When FePtPdNi5 in P4/mmm is calculated with TM, the calculated band gap is 0.00 eV.

When Ir8Ni3 in C2/m (at 7.5 GPa) is calculated with DFT (PBEsol), the calculated band gap is 0.00 eV.

We ran DFT (LDA) on V7Ru in I4/mmm and found that its density of states within about 0.2 eV of the Fermi level is 1.040 states/eV per atom.

When ScHfBi in I4/mmm is calculated with DFT (r2SCAN), the density of states within about 0.2 eV of the Fermi level is 0.898 states/eV per atom.

We ran DFT (PBEsol) on RhC6N6H3 in P-31m and found that its mean electron mass is 2.02 electron masses.

We ran DFT (PBEsol) on La2Ni4GaAl3 in P-4m2 and found that its lowest optical phonon at the zone centre (negative if imaginary) is -27.10 cm⁻¹.

When KMg4Sb3 in R-3m is calculated with MS2, the energy of formation is -0.47 eV per atom.

When Hg7Al in Fm-3m is calculated with HISS, the volume is 23.3 Å³ per atom.

We ran PET-MAD-S 1.6 (machine-learned potential) on ZrPt6Cu in P4/mmm and found that its volume is 15.4 Å³ per atom.

We ran DFT (r2SCAN) on NiGeO2 in P1 (at 4 GPa) and found that its volume is 10.3 Å³ per atom.

When TaCu5 in Cmmm is calculated with DFT (r2SCAN), the density is 10.85 g/cm³, the mean distance to the nearest neighbour is 2.508 Å, the lattice constant a is 3.947 Å, the lattice constant b is 11.06 Å, the lattice constant c is 3.496 Å and the mean distance from the Cu site to its 12 nearest neighbours is 2.622 Å.

When AlAgMo2O8 in P-3m1 (on the lattice of ScAgMo2O8) is calculated with hybrid DFT (HSE06), the calculated smallest direct gap is 4.922 eV.

When ordered Si0.5Sn0.5 in F-43m (+0.75% biaxial strain in the (111) plane) is calculated with rMS-RPBEl, the hole mass (harmonic mean over directions) is 0.104 m_e, the energy relative to the unstrained cell is 1.315 meV/atom and the mean in-plane stress, positive in tension is 1.065 GPa.

When Ag4In3Sn3 in P3m1 is calculated with BEEF-vdW (remark: doubtful: it includes the strain energy of another functional's geometry), the energy of formation is 0.08 eV per atom.

When MgCoPb in P4/nmm is calculated with DFT (r2SCAN), the calculated band gap is 0.00 eV.

When C31H27NO in P1 is calculated with CHGNet 0.3.0+D3(BJ) (machine-learned potential), the volume is 8.7 Å³ per atom. When C31H27NO (P1) is measured, the volume is 9.54 Å³/atom (293 K, diffraction).

We ran r2SCAN+D3(BJ) on tantalum ditelluride in Fmm2 and found that its density is 8.768 g/cm³, its mean distance to the nearest neighbour is 2.790 Å, its lattice constant a is 3.695 Å, its lattice constant b is 14.07 Å, its lattice constant c is 6.356 Å and its mean distance from the Te site to its 3 nearest neighbours is 2.792 Å. When TaTe2 (monoclinic, C2/m) is measured, the density is 9.16 g/cm³.

We ran rVV10 on Pu2Co in P-62m (remark: doubtful: it includes the strain energy of another functional's geometry) and found that its energy of formation is -0.04 eV per atom.

When Y4CoRh5Sn4 in Pm is calculated with hybrid DFT (HSE06) (remark: doubtful: the average over energy may be far from the value at the Fermi level itself, and can even change the other way), the density of states within about 0.4 eV of the Fermi level is 0.416 states/eV per atom.

When an ultrathin sheet of antimony trisulfide (-0.8% uniaxial strain along a shortest lattice vector) is calculated with TPSS, the ionization potential is 5.52 eV.

When dicobalt carbide in Pnnm (-1.5% uniaxial strain along [100]) is calculated with PET-OMAD-S (machine-learned potential), the volume is 8.7 Å³ per atom. Experimentally, unstrained Co2C (Pnnm) has a volume of 9.38 Å³/atom (diffraction).

When ZrPtSi3 in P2/m is calculated with PET-OMat-S (machine-learned potential), the lowest optical phonon at the zone centre (negative if imaginary) is 66.24 cm⁻¹.

We ran PET-OMat-S (machine-learned potential) on Ag2BrI in P4/mmm and found that its shear modulus (Hill average) is 10.12 GPa, its Young's modulus (Hill average) is 27.68 GPa, its elastic constant C11 is 47.15 GPa, its elastic constant C12 is 27.28 GPa, its elastic constant C13 is 27.50 GPa and its elastic constant C33 is 54.46 GPa.

We ran hybrid DFT (HSE06) on PbCrF6 in R-3m and found that its largest spin moment on one atom is 2.023 μB.